When neutral Zr on the Hf site (ZrHf) in Hf1 N3 Ti1 Zr1 (space group No. 156) (24 atoms per supercell) is calculated with r²SCAN, the electronic density of states near the Fermi level (within about 0.4 eV) is 0.338 states/eV per atom. We ran GGA-PBE on the (010) Co1 Fe2 surface (space group No. 69) (10.1 Å thick film) and found that its E_surf is 2.3 J m-2. When a Ni substitutional on Zn (NiZn) in S4 Ta2 Zn1 (space group No. 164) (1 out of 4) is calculated with PBE+D3(BJ), the cell parameter a is 3.356 Å, the lattice parameter c is 11.94 Å, the average distance from the dopant site to its 6 nearest neighbors is 2.421 Å and the volume change per atom is -1.268 %. When the (010) Al1 Ga2 P3 surface (space group No. 44) (11.7 Å thick film) is calculated with r2SCAN+D3(BJ), the electron affinity (EA) is 4.3 eV. We ran GGA-PBEsol on the (11-20) ordered Cd0.25Zn0.75O surface (space group No. 156) (6.6 Å thick film) and found that its valence band maximum below the vacuum level is 6.0 eV. When Si0.5Ge0.5 (alloy, amorphous) is measured, the optical gap is 1.45 eV (film, hydrogenated a-Si,Ge:H, about 50 at.% Ge, glow discharge, Tauc plot). When an Al substitutional on Si (AlSi) in ordered Si0.5Ge0.5 (space group No. 187) (2.78% Al doping, +0.8% biaxial strain in the (0001) plane) is calculated with GGA-PBE, the theoretical widest DOS gap near the Fermi level EF is 0.327 eV and the theoretical highest occupied to lowest unoccupied eigenvalue gap is 0.000 eV. When an As substitutional on N (AsN) in zinc-blende GaN (1 out of 27) is calculated with PET-OMAD-S (machine-learned potential), the substitution energy is 3.4 eV. When the (111) surface of purple plague (AuAl2) (space group Fm-3m) (13.9 Å film) is calculated with MS2, the electronic density of states near the Fermi level (within about 0.2 eV) is 0.422 states/eV per atom. When a 2D slab of ordered W0.5Mo0.5SeTe (space group No. 31) (layer count 1) is calculated with DFT-LDA (remark: doubtful), the valence band maximum below the vacuum level is 4.9 eV. When the (11-20) C1 N1 Ti2 surface (space group No. 166) (7.5 Å thick film) is calculated with WC (remark: doubtful: it includes the strain energy of another functional's geometry), the E_surf is 3.6 J m-2. When the neutral C vacancy (VC) in C1 N3 Zr4 (space group No. 47) (supercell size: 32 atoms, reference: pure elements) is calculated with GGA-PBE, the defect formation energy is 1.6 eV. We ran DFT-LDA on the neutral Al vacancy (VAl) (5-fold site) in Al2 O3 (space group No. 160) (supercell of 35 atoms, under oxygen-rich conditions) (remark: doubtful: it includes the strain energy of another functional's geometry) and found that its defect formation energy is 4.0 eV. We ran GGA-PBE on eta2-AlCu and found that its electronic density of states near the Fermi level (within about 0.2 eV) is 0.216 states/eV per atom. When ordered W0.5Mo0.5GeSi (space group No. 38) is calculated with GGA-PBE, the atomic volume is 15 Å³/atom. We ran r²SCAN on the neutral Cl vacancy (VCl) (13-fold site) in ordered Ba0.75Ca0.25FCl (space group No. 107) (24 atoms per supercell) and found that its mean outward relaxation of the nearest neighbours around the defect is -0.049 Å and its maximum displacement of a host atom from its unrelaxed position is 0.202 Å. Measurements on VN (Fm-3m) find a volume of 8.79 Å³/atom (diffraction). When WC-type VN (space group P-6m2) is calculated with PET-OMat-S (machine-learned potential), the atomic volume is 9 Å³/atom.